{"compound": "Rb2WO4 (rubidium tungstate)", "space_group": "C2/m", "method": "DFT-r2SCAN", "volume [Å³ per atom]": 20.4, "lab value": "volume 20.38 Å³/atom (diffraction)"}